Calculated properties

rhombohedral rubidium hexachlorozirconate in R-3 / DFT-PBEsol / volume: 29 Å³/atom; vs measured: Rb2ZrCl6 (Fm-3m): volume = 29.29 Å³/atom (diffraction)